## ilmenite-type MgSnO3 (space group R-3)
DFT (r2SCAN) results
remark: doubtful: two programs disagree under PBEsol
double refraction (ne − no): -0.089

## Rh2AgSn (space group Fm-3m)
DFT (PBEsol) results
density of states within about 0.2 eV of the Fermi energy: 0.407 states/eV per atom
⟨vF⟩: 5.082 10⁵ m/s
GH: 62.86 GPa
E_VRH: 170.0 GPa
elastic modulus C11: 234.6 GPa
elastic modulus C12: 170.3 GPa

## ordered Mg0.75Cd0.25Se (space group #115)
DFT (LDA) results
minimum optical phonon frequency ω_min at the Γ point (imaginary modes negative): 43.88 cm^-1

## AlCu (space group P6/mmm), +1.2% uniaxial strain along [1-100]
AM05 results
cell volume per atom: 14.9 Å³ per atom
experimental value: unstrained AlCu (C2/m): volume 14.03 Å³/atom (diffraction)